{"formula": "rhombohedral HfInS2", "sg": "R3m", "case": "(0001) surface plane", "xc": "r2SCAN", "specific surface energy [J m-2]": 0.07}
{"formula": "tetragonal AgHfPt6", "sg": "P4/mmm", "xc": "r2SCAN", "crystallographic density D_x [g/cc]": 19.07, "crystal binding energy relative to isolated atoms [eV atom⁻¹]": 6.02, "DOS at the Fermi level [per eV per atom]": 0.88}
{"formula": "hexagonal CMn2Zn", "sg": "P6_3/mmc", "xc": "r2SCAN", "remark": "the magnetic order is undecided", "net spin moment [μB per atom]": 0.00}
{"formula": "monoclinic GdLaO5Si", "sg": "P2_1/c", "xc": "a calculation of Ce³⁺'s light (PBEsol ΔSCF and a learned potential's force constants)", "spectral width of each of the two Ce³⁺ luminescence bands at T = 300 K [meV]": 319}
{"formula": "monoclinic vanadium(V) oxide", "sg": "P2_1/m", "xc": "r2SCAN+U+rVV10", "crystallographic density D_x [g/cc]": 3.54, "experimental value": "V2O5 (Pmmn): density = 3.36 g/cm³ (293 K)"}
{"formula": "orthorhombic Sb3Ti2Zn", "sg": "Fmm2", "xc": "r2SCAN", "remark": "the magnetic order is undecided", "net spin moment [μB per atom]": 0.00}
{"formula": "CsVO3", "sg": "Pbcm", "xc": "r2SCAN", "net spin moment [μB per atom]": 0.00}
{"formula": "monoclinic Al2MnO5", "sg": "Cc", "xc": "HSE06", "calculated direct gap E_g^dir [eV]": 3.13}
{"formula": "tetragonal GaPd2Sn3", "sg": "I-42d", "case": "(110) surface plane", "xc": "r2SCAN", "specific surface energy [J m-2]": 0.71}
{"formula": "tetragonal Cu2P2Sc", "sg": "I4/mmm", "xc": "r2SCAN", "V/N [Å3/atom]": 14.3}
{"formula": "rhombohedral Re3Sc2Ta", "sg": "R-3m", "case": "(11-20) surface plane", "xc": "r2SCAN", "specific surface energy [J m-2]": 2.75}
{"formula": "triclinic Ag16Hg6LiO32RuSi8", "sg": "P1", "xc": "r2SCAN", "remark": "the magnetic order is undecided", "net spin moment [μB per atom]": 0.05}
{"formula": "antiperovskite Co3InN", "case": "(100) surface plane", "xc": "RPBE", "adsorption energy of atomic oxygen at the GGA-RPBE level [eV]": 0.94, "RPBE adsorption energy of CO [eV]": -1.60, "energy of adsorption of O minus that of CO using the Hammer–Hansen–Nørskov revised PBE (RPBE) functional [eV]": 2.54}
{"formula": "hexagonal AlN6W3", "sg": "P6_3/mcm", "case": "(11-24) surface plane", "xc": "r2SCAN", "specific surface energy [J m-2]": 1.13}
{"formula": "monoclinic CaGa4O7", "sg": "C2/c", "xc": "HSE06", "net spin moment [μB per atom]": 0.00}
{"formula": "monoclinic Cu2HgSSe3Sn", "sg": "Cm", "xc": "r2SCANh", "formation energy [eV atom⁻¹]": -0.39}
{"formula": "tetragonal O3TeTh2", "sg": "P4/nmm", "xc": "r2SCAN+rVV10", "formation energy [eV atom⁻¹]": -3.58}
{"formula": "Cs8PdI6", "sg": "P4/mmm", "xc": "r2SCAN+rVV10", "K_0 [GPa]": 12}
{"formula": "tetragonal Al2Cu3Ga2", "sg": "P4/mmm", "case": "(001) surface plane", "xc": "r2SCAN", "specific surface energy [J m-2]": 0.93}
{"formula": "rhombohedral neodymium aluminate", "sg": "R-3c", "xc": "r2SCAN+U", "K_0 [GPa]": 207}
{"formula": "orthorhombic AlN4NaZr2", "sg": "Cmcm", "xc": "r2SCAN+rVV10", "rigidity modulus [GPa]": 91, "Young's modulus of elasticity [GPa]": 227}
{"formula": "In2TeS2", "sg": "I41md", "case": "start: r²SCAN", "xc": "GW (G0W0@r2SCAN)", "calculated electronic band gap [eV]": 3.08}
{"formula": "rhombohedral Ba3N39Na6Zr26", "sg": "R3", "xc": "a learned potential, on a structure that the potential relaxed and DFT didn't", "volume after relaxation with a machine-learning interatomic potential instead of DFT [Å3/atom]": 14.56, "energy of formation ΔE_f from a machine-learned interatomic potential at the geometry optimized with that potential rather than DFT [eV atom⁻¹]": -1.491, "MLP-predicted formation energy with respect to competing phases for a structure relaxed by the MLP only, without DFT [meV/atom]": 59}
{"formula": "tetragonal S4SnTl2Zn", "sg": "I-42m", "xc": "r2SCAN", "formation energy [eV atom⁻¹]": -0.60}
{"formula": "hexagonal GaIn3Ni8TaTe8", "sg": "P6_3/mmc", "xc": "r2SCAN+rVV10", "rigidity modulus [GPa]": 40, "Young's modulus of elasticity [GPa]": 103}
{"formula": "orthorhombic Ge3MnMoNbZr3", "sg": "P2_12_12_1", "xc": "r2SCAN", "formation energy [eV atom⁻¹]": -0.66}
{"formula": "Mg8Sn3Se14", "sg": "P2/c", "xc": "r2SCAN+rVV10", "net spin moment [μB per atom]": 0.00}
{"formula": "triclinic Cu8OsSe12Si3", "sg": "P1", "case": "(13-3) surface plane", "xc": "r2SCAN", "remark": "may be polar", "specific surface energy [J m-2]": 0.39}
{"formula": "cubic Be4GaRh", "sg": "F-43m", "xc": "r2SCAN", "V/N [Å3/atom]": 9.5}
{"formula": "orthorhombic NiSiV", "sg": "Pnma", "xc": "r2SCAN", "V/N [Å3/atom]": 12.2}
{"formula": "tetragonal AcCu2Si2", "sg": "I4/mmm", "xc": "r2SCAN", "formation energy [eV atom⁻¹]": -0.52}
{"formula": "monoclinic Br24Cl12NaSr12Tl11", "sg": "Cm", "case": "spin polarisation off", "xc": "r2SCAN+rVV10", "V/N [Å3/atom]": 32.9}